Lattice constant c: calculated and measured

CsNaSe (P4/nmm). Calculations give 8.515 Å with GGA-PBEsol, 8.125 Å with r²SCAN and 8.228 Å with GGA-PBE. In the lab it is 8.087 Å (diffraction).

NaVS2 (R3m). Calculations give 20.02 Å with GGA-PBE. In the lab it is 21.02 Å (diffraction).

Li3TbBi2 (P-3m1). Calculations give 7.201 Å with GGA-PBEsol. In the lab it is 7.309 Å (single crystal, 200 K, single-crystal X-ray diffraction).

EuYSi4N7 (P63mc). Calculations give 9.877 Å with PBE+U. Measurements give 9.787 Å (powder X-ray diffraction).

6R-CaGe2 (R-3m). Calculations give 30.4 Å with GGA-PBE, 30.37 Å with r²SCAN and 29.91 Å with GGA-PBEsol. In the lab it is 30.645 Å (6-layer polytype, powder, X-ray diffraction) and 30.72 Å (C12).

EuFCl (P4/nmm). Calculations give 6.909 Å with GGA-PBEsol. In the lab it is 6.971 Å (PbFCl type), 6.972 Å and 6.984 Å (PbFCl type).

Be12W (I4/mmm). Calculations give 4.194 Å with r²SCAN. Experiment gives 4.216 Å (ThMn12 type) and 4.232 Å.

Gd5Sb3 (P63/mcm). Calculations give 6.263 Å with GGA-PBEsol. Experiment gives 6.343 Å (D8_8).

hexagonal LaCl3. Calculations give 4.373 Å with GGA-PBE, 4.373 Å with r²SCAN and 4.312 Å with GGA-PBEsol. Measurements give 4.375 Å.

La5Sn3Br (P63/mcm). Calculations give 7.019 Å with r²SCAN. Experiment gives 6.931 Å (diffraction).

tetragonal CsSnBr3. Calculations give 5.901 Å with HSE and 5.904 Å with r²SCAN. Experiment gives 5.819 Å (270 K, synchrotron X-ray powder diffraction).

cristobalite-type BAsO4 (I-4). Calculations give 6.824 Å with r²SCAN, 6.873 Å with GGA-PBE and 6.809 Å with GGA-PBEsol. Experiment gives 6.796 Å, 6.79 Å (tetragonal), 6.814 Å (diffraction) and 6.81 Å (H0_7).

Nb4CoP (P4/mcc). Calculations give 5.012 Å with GGA-PBE and 4.995 Å with r²SCAN. Experiment gives 4.996 Å (diffraction).

CeRuPO (P4/nmm). Calculations give 7.861 Å with GGA-PBEsol and 8.024 Å with GGA-PBE. Measurements give 8.259 Å (tetragonal ZrCuSiAs type, single crystal, XRD in reflection mode).

YCo5 (P6/mmm). Calculations give 3.945 Å with GGA-PBE and 3.894 Å with GGA-PBEsol. In the lab it is 3.955 Å (CaCu5 type) and 3.992 Å.

RbTbS2 (R-3m). Calculations give 22.64 Å with GGA-PBEsol. In the lab it is 22.8 Å (α-NaFeO2 type, X-ray diffraction) and 22.874 Å.